At the DFT-LDA level, the (0001) surface of hexagonal InMo3Se3 (P6_3/m) (t_film = 4.5 Å) shows a mean distance to the nearest neighbour of 2.548 Å, a distance between the film's outermost nuclei of 2.394 Å and a shortest distance between two atoms of 2.493 Å.

According to DFT (PBEsol), BiTa2Ge2Sb (P4mm) has a computed band gap of 0.00 eV.

At the MACE-MPA-0 (machine-learned potential) level, the (110) surface of orthorhombic Ni2CoSi6 (Immm) (t_film = 9.3 Å) shows a surface energy of 1.26 J/m2.

At the DFT (PBE) level, the (101) surface of L10 PtPd (t_film = 6.8 Å) shows a density of states within about 0.2 eV of the Fermi level of 2.194 states/eV per atom.

When Si (Fd-3m) is measured, the volume is 20.02 Å³/atom (diffraction). According to r2SCAN meta-GGA, diamond cubic Si has a volume of 20.2 Å³/atom.

At the DFT (PBE) level, the (111) surface of cubic ordered Mg0.25Cd0.75 (Pm-3m) (t_film = 7.7 Å) shows a work function of 3.93 eV.

As measured, bulk RbCl (rocksalt, Fm-3m) has a band gap of 8.2 eV (80 K, direct, Γ15(3/2)-Γ1 interband threshold, optical absorption). According to HSE06@PBE, the (001) surface of rock-salt RbCl (Fm-3m) (13.1 Å film) has a computed band gap of 6.08 eV.

At the PBE+D3(BJ) level, the (001) surface of Na3PS4 (I-43m) (6.9 Å film) (remark: doubtful: it includes the strain energy of another functional's geometry) shows a surface energy of 0.48 J/m2.

At the DFT (PBEsol) level, cubic Zn4S3O (P-43m) shows a volume of 17.1 Å³/atom.

Experiment gives the (110) surface of GaAs (F-43m) an electron affinity of 4.07 eV (single crystal, (110) face, photoelectric threshold minus gap). According to HSE06@PBE, the (110) surface of zinc blende GaAs (F-43m) (t_film = 6.1 Å) has an electron affinity of 4.53 eV.

At the PBE0@PBE level, the (110) surface of tetragonal HfSiO4 (I4_1/amd) (t_film = 7.0 Å) shows an ionization energy of 9.53 eV.

In experiments on bulk Zr0.5Ti0.5O2 (alloy, Pbcn), the band gap is 3.65 eV (diffuse reflectance at room temperature). At the HSE06 hybrid DFT level, the (010) surface of monoclinic ordered Zr0.5Ti0.5O2 (P2/c) (t_film = 11.0 Å) shows a computed band gap of 4.38 eV.

According to optB88-vdW, a nanosheet of rhombohedral Bi2SSeTe (R3m) (number of layers: 3) (remark: doubtful) has an ionization energy of 4.74 eV.

At the DFT (PBE) level, the (11-20) surface of rhombohedral SnPbSSe (R3m) (t_film = 8.4 Å) shows an electron affinity of 3.49 eV.

According to DFT (PBEsol), the (100) surface of orthorhombic ordered W0.5Mo0.5 (Cmmm) (t_film = 7.8 Å) has a work function of 4.15 eV.

At the PET-OMAD-S (machine-learned potential) level, the (010) surface of orthorhombic Al2RuN3 (Pmmn) (t_film = 8.3 Å) shows a surface energy of 1.19 J/m2.

At the rev-vdW-DF2 level, MAX-phase Ti2CGe shows a density of states within about 0.4 eV of the Fermi level of 0.428 states/eV per atom.

At the rev-vdW-DF2 level, orthorhombic PdSeS (Pca2_1) shows an energy of formation of -0.31 eV/atom.

According to DFT-LDA, tetragonal BiY2Sb3O8Br2 (I4mm) (remark: doubtful: it includes the strain energy of another functional's geometry) has an energy of mixing from YBi2O4Br and YSb2O4Br in the P4/mmm structure of -7.386 meV/atom.

According to DFT (PBEsol), monoclinic ordered Ga0.75Al0.25N (Cm) has a shortest distance between two atoms of 1.898 Å.

According to DFT (PBEsol), monoclinic Zn3MgGe4O12 (C2) (remark: doubtful) has a hole mass (harmonic mean over directions) of 2.001 m_e.

At the PW91 level, a nanosheet of Sc4COCl4 shows a work function of 4.28 eV.

At the r2SCAN meta-GGA level, the (010) surface of TiSi (Cmmm) (4.1 Å film) shows a mean distance to the nearest neighbour of 2.610 Å, a distance between the film's outermost nuclei of 2.093 Å and a shortest distance between two atoms of 2.588 Å.

At the DFT (PBE) level, F_i× in rhombohedral Al3GaCdZnO8 (R3m) (simulation box of 28 atoms) shows a net spin moment of the cell of 1 μB and a largest spin moment on one atom of 0.549 μB.

At the optB88-vdW level, monoclinic CdGeZn2Sn2O8 (C2/m) (remark: doubtful: the cell and its end members may not have kept one structure) shows an energy of mixing from CdZnSnO4 and GeZnSnO4 in the Imma structure of -7.919 meV/atom.

According to DFT-LDA, P substituting for Se (next to 1 Hg and 3 Mg) in MgHgSe2 (R3m) (1 in 14) has a computed gap between filled and empty levels of 0.000 eV.

According to PBE+D3, the (100) surface of alpha-CdSO4 (t_film = 13.0 Å) has an electron affinity of 4.59 eV.

According to DFT (PBEsol), the (10-10) surface of Li3YBi2 (P-3m1) (12.1 Å film) (remark: doubtful: it includes the strain energy of another functional's geometry) has a surface energy of 0.88 J/m2.

According to DFT (PBE), the (001) surface of orthorhombic Ta2TiSi6 (C222) (t_film = 13.1 Å) has a density of states within about 0.2 eV of the Fermi level of 0.578 states/eV per atom.

At the DFT-LDA level, the (11-20) surface of rhombohedral InYTeSe (R3m) (t_film = 8.4 Å) shows a computed band gap of 0.86 eV.

At the RPBE level, Vac_Bi× in R-phase FeBiO3 (simulation box of 30 atoms) shows a net spin moment of the cell of 1 μB and a largest spin moment on one atom of 3.732 μB.

At the PET-OMat-S+D3(BJ) (machine-learned potential) level, rhombohedral BiSbSTe2 (R3m) shows a volume of 29.9 Å³/atom.